DFT results

1. orthorhombic NbAu5Ga2 [Pmc21, no. 26], no spin: r2SCAN volume 17 Å³/atom
2. cubic NiAl2 [Fm-3m, no. 225]: r2SCAN volume 15 Å³/atom
3. Ni5Si3 [Pbam]: PBE volume 11 Å³/atom
4. Rb2Mn5S6 [F222]: PBE volume 25 Å³/atom
5. hexagonal Mn2Ni3As3 [P63/mcm, no. 193]: r2SCAN volume 15 Å³/atom
6. bcc Zr: r2SCAN volume 23 Å³/atom; vs experiment: volume 23.72 Å³/atom (diffraction)
7. Cs2GeI6 [Fm-3m]: r2SCAN+rVV10 volume 41 Å³/atom
8. rhombohedral Ti3Sn2 [R-3m, no. 166]: r2SCAN volume 21 Å³/atom
9. LaFe3(BO3)4 [R32]: r2SCAN volume 10 Å³/atom; vs experiment: volume 10.09 Å³/atom (diffraction)
10. FeV2O7 [C2/c]: r2SCAN+U volume 15 Å³/atom
11. LuTa2B6 [P6/mmm]: r2SCAN volume 10 Å³/atom
12. hexagonal Cs3Sb [P63/m, no. 176]: r2SCAN+rVV10 volume 58 Å³/atom